Calculated properties

[GW (G₀W₀@r2SCAN)] BaCN2 (barium cyanamide) (space group R-3m): theoretical smallest direct gap = 5.736 eV
[DSH] TeCl3 (space group Cm): theoretical smallest direct gap = 4.874 eV
[HSE06 hybrid DFT] Ba2MgH6 (space group P-3m1): theoretical smallest direct gap = 3.978 eV
[DD-r2SCANH] In2Se5S (space group P1), +2% strain applied along the [001] axis: theoretical smallest direct gap = 1.669 eV
[HSE06 hybrid DFT] Li5CuO4 (space group C2/m), -1.5% biaxial strain in the (100) plane, other dimensions held: theoretical smallest direct gap = 3.229 eV, energy relative to the unstrained cell = 2.904 meV/atom, mean in-plane stress, positive in tension = -3.428 GPa
[HSE06 hybrid DFT] Hg3Zn2S4Te (space group R3m): theoretical smallest direct gap = 0.511 eV
[HSE06 hybrid DFT] Li3MoO3F3 (space group R3), at 3 GPa: theoretical smallest direct gap = 5.776 eV
[HSE06+D3(BJ)] Hf2TiSe6 (space group R-3), +3% (0001) biaxial strain, out-of-plane dimension fixed: theoretical smallest direct gap = 1.173 eV, energy relative to the unstrained cell = 19.36 meV/atom, mean in-plane stress, positive in tension = 4.298 GPa
[CAM-B3LYP+SOC] InAlO3 (space group R3c): theoretical smallest direct gap = 7.299 eV
[HSE12s+SOC] Hf3SnO8 (space group P-43m): theoretical smallest direct gap = 6.390 eV
[HSE06 hybrid DFT] LiLuS2 (space group P-3m1): theoretical smallest direct gap = 3.772 eV
[optB88-vdW] SnPbGe4S2Te4 (space group Cm), ε_biax = +1.5% in the (001) plane: theoretical smallest direct gap = 0.721 eV
[HSE06 hybrid DFT] BaCu2S2 (space group I4_1/amd), -3% (001) biaxial strain, out-of-plane dimension fixed: theoretical smallest direct gap = 2.618 eV; vs experiment: unstrained BaCu2S2 (α, Pnma): band gap = 2.3 eV
[HSE06 hybrid DFT] KMgBi (space group P4/nmm), at 8 GPa: theoretical smallest direct gap = 1.819 eV; vs experiment: KMgBi (P4/nmm) at ambient pressure: band gap = 0.02 eV (single crystal, 5.2 K, scanning tunnelling spectroscopy)
[HSE06 hybrid DFT] zircon-type lutetium phosphate (space group I4_1/amd): theoretical smallest direct gap = 8.028 eV; vs experiment: band gap = 8.27 eV (approximate value)
[vdW-DF-C09] Sr2STe (space group P4/mmm): theoretical smallest direct gap = 2.020 eV
[HSE06 hybrid DFT] AlVO4 (space group F-43m), at 1.5 GPa: theoretical smallest direct gap = 5.328 eV
[revM11] In3Al3Sb2As4 (space group P3m1), under 1 GPa: theoretical smallest direct gap = 5.004 eV
[HSE06 hybrid DFT] MgHgBeS3 (space group Imm2): theoretical smallest direct gap = 2.594 eV
[HSE06 hybrid DFT] Al5P3As2 (space group R3m): theoretical smallest direct gap = 3.142 eV
[HSE06 hybrid DFT] Pb2ScNbO6 (space group P4/mmm): theoretical smallest direct gap = 2.457 eV; vs experiment: Pb2ScNbO6 (alloy, Pm-3m): band gap = 3.2 eV (optical absorption edge)
[HSE06 hybrid DFT] rutile SnO2 (space group P42/mnm), +1.5% biaxial strain in the (100) plane, other dimensions held: theoretical smallest direct gap = 2.417 eV; vs experiment: SnO2 (P42/mnm): band gap = 3.6 eV (n-type)
[PBE0-1/3] SiGe (space group P63mc), +1% biaxial strain in the (10-10) plane: theoretical smallest direct gap = 2.375 eV, energy relative to the unstrained cell = 2.753 meV/atom, mean in-plane stress, positive in tension = 2.053 GPa
[DD-RSH-CAM] MgCdSSe (space group R3m), -1.5% biaxial strain in the (0001) plane: theoretical smallest direct gap = 2.765 eV